When YLuAl₂O₆ [P2₁/c, no. 14] is calculated with PBEsol, the average volume per atom is 11.9 Å^3/atom.
When W₂GeSi₃ [Cmmm, no. 65] is calculated with SevenNet-0 (machine-learned potential), the Hill-averaged shear modulus G_H is 58.12 GPa and the Young's modulus (Voigt–Reuss–Hill average) is 158.1 GPa.
When ZrTi₃Si₂Ge₂ [Pm, no. 6] is calculated with PBE, the density of states within about 0.2 eV of the Fermi energy is 0.389 states/eV per atom.
When HfSn₃O₈ [C222, no. 21] (fixed HfTi₃O₈ cell) is calculated with r²SCAN+D3(BJ)-ATM, the calculated smallest valence-to-conduction band gap at the same k-point is 4.401 eV.
In experiments on unstrained ZnGa2Se4 (defect chalcopyrite, I-4), the band gap is 2.2 eV (298 K, approximate). We ran HSE06@PBE on defect chalcopyrite ZnGa₂Se₄ (+2% biaxial strain in (001), no Poisson relaxation) and found that its calculated bandgap is 2.33 eV.
When AlTaO₄ [P4̄m2, no. 115] is calculated with PW91, the enthalpy of formation is -2.82 eV per atom.
When Cu3In [Pm-3m] (on the lattice of Cu3Ge) is calculated with PBEsol, the elastic tensor component C44 is 106.7 GPa, the VRH Poisson's ratio is 0.372, the v_L (polycrystal) is 5.411 km/s, the polycrystalline shear wave velocity is 2.439 km/s and the Debye temperature (elastic) is 354.1 K.
When Na6CdCl8 [Fm-3m] is calculated with PBE, the lattice parameter a is 11.41 Å, the ρ is 2.389 g cm⁻³ and the mean nearest-neighbour (NN) spacing is 2.770 Å.
When ZnGeN₂ [P3m1, no. 156] (uniaxial strain ∥ [112̄0]: +0.8%) is calculated with PBE, the lattice parameter a is 3.210 Å, the lattice constant c is 5.349 Å, the ρ is 5.744 g cm⁻³, the mean nearest-neighbour (NN) spacing is 1.893 Å, the shortest Ge–neighbor distance in the first coordination shell is 1.797 Å and the longest center-to-vertex distance in the Ge coordination polyhedron is 2.002 Å.
We ran LDA on Nb₆Zn₇ [R3̄m, no. 166] ((0001)-plane biaxial strain: -4.5%) and found that its density of states within about 0.4 eV of the Fermi energy is 0.625 states/eV per atom and its average in-plane stress (tensile positive) is -17.86 GPa.
We ran revPBE on InGaAlN₃ [Cm, no. 8] (+2.4% biaxial strain in (010), no Poisson relaxation) and found that its CBM effective mass is 0.14 m_0.
When Cd4SiS6 [Cc] (+5.4% shear strain between [010] and [100]) is calculated with PBEsol, the hole effective mass m_h* harmonically averaged over directions is 0.782 m_0, the strain energy per atom is 3.848 meV/atom and the τ_shear is 1.011 GPa.
We ran LDA on SnGeSe₂ [Pmc2₁, no. 26] (uniaxial strain ∥ [100]: -3%) and found that its average volume per atom is 23.3 Å^3/atom.
We ran PBEsol on BaTaSbO6 [F-43m] (on the lattice of SrTaSbO6) (remark: without LO-TO splitting) and found that its ω_max(Γ) is 925 cm-1.
We ran LDA on InGa₃Al₂N₆ [Cm, no. 8] (+3% biaxial strain in (001), no Poisson relaxation) and found that its hole effective mass m_h* harmonically averaged over directions is 0.639 m_0, its strain energy per atom is 26.62 meV/atom and its average in-plane stress (tensile positive) is 11.90 GPa.
We ran PBEsol on a nanosheet of Ga₄Te₂SeS (uniaxially strained by +1% along a shortest lattice vector) and found that its strain energy per atom is 0.549 meV/atom and its uniaxial stress (tension positive) is 0.638 N/m.
We ran PBEsol on Mn₂SeTe [P6̄m2, no. 187] (-3.6% strain along [0001], no Poisson relaxation) and found that its mean nearest-neighbour (NN) spacing is 2.628 Å, its shortest Mn–neighbor distance in the first coordination shell is 2.595 Å and its longest center-to-vertex distance in the Mn coordination polyhedron is 2.764 Å.
In experiments on unstrained ZrBr (ZrCl type, R-3m), a = 3.507 Å. When ZrBr [R3̄m, no. 166] ((0001)-plane biaxial strain: +2.4%) is calculated with PBE+D3(BJ), the lattice parameter a is 3.571 Å, the lattice constant c is 27.68 Å, the ρ is 5.577 g cm⁻³, the mean nearest-neighbour (NN) spacing is 2.775 Å, the shortest Zr–neighbor distance in the first coordination shell is 2.775 Å and the longest center-to-vertex distance in the Zr coordination polyhedron is 3.096 Å.
We ran PBE on Ta [Fm-3m] and found that its density of states within about 0.2 eV of the Fermi energy is 1.194 states/eV per atom and its Fermi velocity averaged over the Fermi surface is 5.661 10⁵ m/s.
Experiment gives KO3Cl (P21/m) a band gap of 8.0 eV (reflection and photoemission yield spectra). We ran r²SCAN0 on monoclinic KO₃Cl and found that its calculated bandgap is 8.23 eV.
When GeSi3C3Sn [Pmm2] is calculated with PBE, the lattice parameter a is 3.138 Å, the b-axis length is 7.380 Å, the lattice constant c is 4.774 Å, the ρ is 4.681 g cm⁻³, the mean nearest-neighbour (NN) spacing is 2.028 Å and the shortest Si–neighbor distance in the first coordination shell is 1.898 Å.
We ran PBEsol on Ca₄PSbO [I4mm, no. 107] ((001)-plane biaxial strain: -0.8%) and found that its out-of-plane strain normal to (001) is 0.477 %.
We ran MACE-MPA-0 (machine-learned potential) on TlAlH₄ [I4̄m2, no. 119] and found that its enthalpy of formation is 0.09 eV per atom.
When InP (F-43m) is measured, the volume is 25.03 Å³/atom (diffraction). When InP [P6̄m2, no. 187] is calculated with GFN1-xTB (tight binding), the average volume per atom is 20.7 Å^3/atom.
When RuCo3 [P-6m2] is calculated with PBE, the average volume per atom is 11.7 Å^3/atom.
When LuSi2TaO8 [I-4m2] is calculated with SevenNet-l3i5 (machine-learned potential), the bulk modulus is 220 GPa.
In experiments on unstrained AlAs (F-43m), the band gap is 2.16 eV (approximate). When wurtzite AlAs [P63mc] (on the lattice of GaAs) is calculated with HSE06, the calculated bandgap is 2.44 eV.
When Mn4Co8AlSi3 [R-3m] is calculated with PBE, the magnetic moment per atom is 1.19 μB per atom.
When a nanosheet of Bi₃SbSe₆ (+1% in-plane uniaxial strain perpendicular to the shortest lattice vector) is calculated with PBE0@PBE (remark: doubtful), the EA is 4.61 eV.
We ran HSE06 on a sheet of BiSbTe3 and found that its E_vac − E_VBM is 5.50 eV.
When Si₂GeSn [P3m1, no. 156] ((101̄0)-plane biaxial strain: -1.2%) is calculated with PBE, the lattice constant c is 13.39 Å, the ρ is 4.199 g cm⁻³, the mean nearest-neighbour (NN) spacing is 2.439 Å, the shortest Si–neighbor distance in the first coordination shell is 2.364 Å, the longest center-to-vertex distance in the Si coordination polyhedron is 2.558 Å and the out-of-plane strain normal to (101̄0) is 0.632 %.
When Hg6SeTe5 [P2/m] is calculated with PBEsol, the average volume per atom is 26.8 Å^3/atom.